Ga2IrLa5 [Pbam, orthorhombic] / PBEsol / theoretical energy band gap 0.0 eV
CrF6InSc [C2, monoclinic], (1 0 0) surface, 8.7 Å thin film / HSE06 / theoretical energy band gap 4.0 eV
As3La8PSe4 [C2, monoclinic] / PBEsol / theoretical energy band gap 0.0 eV
BiSiTe3 [P-31m, trigonal] / mBJ / theoretical energy band gap 1.1 eV; vs observed: BiSiTe3 (R-3): band gap = 0.25 eV (infrared absorption edge)
AgFrS [Cmcm, orthorhombic], (0 1 0) surface, 13.7 Å thin film / HSE12 / theoretical energy band gap 2.5 eV
Co8FeRuZr2 [P-4m2, tetragonal] / r2SCAN / theoretical energy band gap 0.0 eV
Sc6PdSi2 [P-62m], (10-10) surface, 12.6 Å film / HSE06 / theoretical energy band gap 0.0 eV
Ru2V5 [C2/m, monoclinic] / HSE06 / theoretical energy band gap 0.0 eV